Computed values

formula & space group & system & method & remark & result & expt. \\
\hline
MnPtTe2 & Pmma & -1% uniaxial strain along [100] & HSE06 & - & calculated VBM–CBM gap 0.00 eV & - \\
BrI$_{2}$PbRb & Pmmm, #47 & - & revTPSS & - & mean atomic volume 45.3 Å³ per atom & - \\
Ba$_{3}$Cl$_{2}$In$_{2}$O$_{5}$ & I4/mmm, #139 & - & PET-OMAD-S (machine-learned potential) & - & C$_{44}$ 24.03 GPa; Poisson's ratio (Voigt–Reuss–Hill average) 0.304; longitudinal wave velocity of the polycrystalline aggregate 4.376 km s⁻¹; polycrystalline transverse sound velocity 2.321 km s⁻¹; θ$_{D}$ from elastic constants 291.4 K & - \\
Cs$_{2}$F$_{2}$GaH$_{4}$Li & C2/m, #12 & uniaxially strained by -1% along [001] & GLLB-SC & - & calculated VBM–CBM gap 5.21 eV & - \\
IMgS$_{2}$Sc & I$\bar{4}$m2, #119 & - & PET-MAD-S 1.6 (machine-learned potential) & - & mean atomic volume 26.8 Å³ per atom & - \\
Cu$_{2}$S$_{4}$SnZn & I$\bar{4}$, #82 & -0.8% isotropic strain within the (001) plane & PET-OMat-S (machine-learned potential) & - & strain energy E$_{s}$ 0.633 meV per atom; avg. in-plane stress (+ = tension) -0.626 GPa & - \\
Ag$_{2}$F$_{7}$Mn$_{2}$ & Imma, #74 & - & r2SCAN & - & largest single-site spin moment (m$_{max}$) 4.450 Bohr magnetons & - \\
TiSiO4 & F-43m & on the lattice of SnSiO4 & rigid-ion Morse (force field) & - & longitudinal wave velocity of the polycrystalline aggregate 8.099 km s⁻¹; polycrystalline transverse sound velocity 4.658 km s⁻¹; θ$_{D}$ from elastic constants 545.2 K & - \\
α-NaAlO2 & R-3m & -1.2% biaxial strain in the (0001) plane & PBE & without LO-TO splitting & highest-frequency Γ mode without LO–TO splitting 667 cm⁻¹ & - \\
BiCa$_{2}$O$_{6}$Ta & Pmm2, #25 & - & PBEsol & - & enthalpy of formation -2.46 eV atom⁻¹ & - \\
ordered Zn$_{0.5}$Cd$_{0.5}$O & Cm, #8 & -2% isotropic strain within the (010) plane & PBE & - & maximum first-shell bond length around zinc 2.042 Å; out-of-plane strain normal to (010) 2.510 % & - \\
SSeW & - & 2D form & HSE06 & - & calculated VBM–CBM gap 2.12 eV & - \\
ordered Si$_{0.5}$Ge$_{0.5}$ & P$\bar{3}$m1, #164 & - & PBEsol & - & unit-cell parameter a 3.923 Å; lattice parameter c 12.86 Å; crystal density 3.904 g/cm^3; avg. NN distance r$_{NN}$ 2.387 Å; minimum distance from Ge to its nearest neighbors 2.402 Å; maximum first-shell bond length around germanium 2.458 Å & - \\
TaWMo2Si8 & Pmmm & +0.75% biaxial strain in the (100) plane & r2SCAN & - & maximum first-shell bond length around silicon 2.687 Å; out-of-plane strain normal to (100) -0.536 % & - \\
Ba$_{3}$HfO$_{5}$ & I4/mcm, #140 & - & LDA & - & K$_{0}$ 76 GPa & - \\
ordered In$_{0.5}$Al$_{0.5}$BN$_{2}$ & Pm, #6 & - & PET-OMat-S (machine-learned potential) & - & VRH shear modulus G 77.45 GPa; aggregate Young's modulus Y (VRH) 202.7 GPa; Poisson's ratio (Voigt–Reuss–Hill average) 0.308; longitudinal wave velocity of the polycrystalline aggregate 8.015 km s⁻¹; polycrystalline transverse sound velocity 4.220 km s⁻¹; θ$_{D}$ from elastic constants 642.1 K & - \\
O$_{3}$PbSn & P4mm, #99 & - & LDA & - & mean atomic volume 13.7 Å³ per atom & O3PbSn (Fd-3m): volume 15.39 Å³/atom (diffraction) \\
MoGe2 & Pnma & +3% uniaxial strain along [001], other dimensions held & SevenNet-0 (machine-learned potential) & - & strain energy E$_{s}$ 9.502 meV per atom; axial stress under uniaxial loading (tensile positive) 5.824 GPa & - \\
ZrAl3-type InPd$_{3}$ & - & starting from I4/mmm structure 1 & PBEsol & - & C$_{44}$ 90.97 GPa; Poisson's ratio (Voigt–Reuss–Hill average) 0.352; longitudinal wave velocity of the polycrystalline aggregate 4.647 km s⁻¹; polycrystalline transverse sound velocity 2.219 km s⁻¹; θ$_{D}$ from elastic constants 297.1 K & - \\
CO$_{2}$ & P6$_{2}$22, #180 & - & PBEsol & doubtful & reciprocal of the direction-averaged inverse hole effective mass 1.743 m0 & - \\
Hf2Zr3VN6 & C2 & +1.5% uniaxial strain along [010] & PBE & - & N(E) within ~0.4 eV of E$_{F}$ 0.372 states/eV per atom & - \\
wurtzite TeZn & P6$_{3}$mc, #186 & at a pressure of 4 GPa & LDA & - & calculated VBM–CBM gap 1.60 eV & TeZn (P63mc): band gap 2.3 eV (nanostructure, micro-photoluminescence of single nanowires at room temperature) \\
F$_{3}$MgNa & Pm$\bar{3}$m, #221 & - & LDA & - & enthalpy of formation -3.61 eV atom⁻¹ & F3MgNa (Pnma): formation enthalpy -1716 kJ/mol (298 K) \\
AlGdO$_{3}$ & Pm$\bar{3}$m, #221 & - & PBE & - & calculated VBM–CBM gap 1.85 eV & AlGdO3 (Pnma): optical gap 7.08 eV (host exciton energy) \\
Cr$_{2}$MnO$_{4}$ & I4$_{1}$md, #109 & - & r2SCAN & - & largest single-site spin moment (m$_{max}$) 4.373 Bohr magnetons & - \\
AgBi$_{3}$ & Pm$\bar{3}$m, #221 & - & PBEsol & doubtful & mean Fermi velocity ⟨v$_{F}$⟩ 5.878 10⁵ m/s & - \\
Ta$_{6}$Ti & R$\bar{3}$, #148 & +1.5% isotropic strain within the (0001) plane & PET-OMat-S (machine-learned potential) & - & mean atomic volume 18.3 Å³ per atom & - \\
Hf$_{2}$O$_{6}$PbSn & Amm2, #38 & +1% isotropic strain within the (010) plane & PBE & - & calculated E$_{g}$^dir 2.449 eV & - \\
BiSbTe$_{3}$ & R3m, #160 & - & PET-OMat-S+D3(BJ) (machine-learned potential) & - & mean atomic volume 32.9 Å³ per atom & - \\
LaLuAl2O6 & P4/nbm & - & HSE06@PBE & - & calculated VBM–CBM gap 5.26 eV & - \\
AgAsCoO$_{4}$ & P2$_{1}$/c, #14 & - & PBE+U & - & unit-cell parameter a 5.373 Å; lattice parameter b 10.90 Å; lattice parameter c 9.171 Å; ∠(a, c) of the conventional cell 124.4 degrees & - \\
ordered Hf$_{0.5}$Ti$_{0.5}$NiSn & Pmn2$_{1}$, #31 & - & PBE & - & unit-cell parameter a 4.272 Å; lattice parameter b 8.533 Å; lattice parameter c 6.049 Å; crystal density 8.753 g/cm^3; avg. NN distance r$_{NN}$ 2.577 Å; minimum distance from Hf to its nearest neighbors 2.624 Å & - \\